triclinic GaAlZn3CdAg2S8 (P1) was studied in TM (remark: doubtful: it includes the strain energy of another functional's geometry), where its formation energy equals -0.66 eV atom⁻¹.
Within DFT-r2SCAN, Mn4Fe2GeSi (P-4m2) (remark: doubtful) is found to have a net magnetization of 0.50 μB/atom.
Within optB88-vdW, orthorhombic GaInNa2H4 (Amm2) (ε_[001] = +2.4%, uniaxial) is found to have a strain energy per atom of 0.846 meV atom⁻¹ and a σ (uniaxial, tension positive) of 0.839 GPa.
Within DFT-r2SCAN, Co6Zn3Si2Ge (Cmmm) (-2% biaxial strain in the (001) plane) is found to have a mean atomic volume of 11.0 Å^3/atom.
Within PET-OMat-S (machine-learned potential), tetragonal NiTaTi2 (P4/mmm) is found to have a formation energy of -0.19 eV atom⁻¹.
tetragonal barium dioxide ((110) plane strained biaxially by -1.5%) was studied in DFT-HSE06, where its out-of-plane strain normal to (110) equals 0.968 %.
vacancy-ordered double perovskite cesium hexabromohafnate (fixed Cs2HfCl6 cell) was studied in DFT-PBEsol, where its minimum optical phonon frequency ω_min at the Γ point (imaginary modes negative) equals 42.53 cm^-1.
Within MACE-MPA-0 (machine-learned potential), tetragonal GaZnTaGe (I-4m2) is found to have a minimum optical phonon frequency ω_min at the Γ point (imaginary modes negative) of 63.76 cm^-1.
tetragonal Li2ZrHf (P4mm) was studied in DFT-r2SCAN, where its mean atomic volume equals 21.6 Å^3/atom.
Within vdW-DF, trigonal potassium monosilicide (P3m1) is found to have a formation energy of 0.00 eV atom⁻¹.
Within vdW-DF3-opt1, graphite (C) (P63/mmc) (remark: without LO-TO splitting) is found to have a highest optical phonon frequency at Γ of 1582 cm^-1. In experiments on C (P63/mmc), the highest zone-centre phonon is 1588 cm⁻¹ (hexagonal graphite, infrared spectroscopy).
Within DFT-HSE06, La4Se3S (Pm-3m) (remark: doubtful: it includes the strain energy of another functional's geometry) is found to have a formation energy of -2.22 eV atom⁻¹.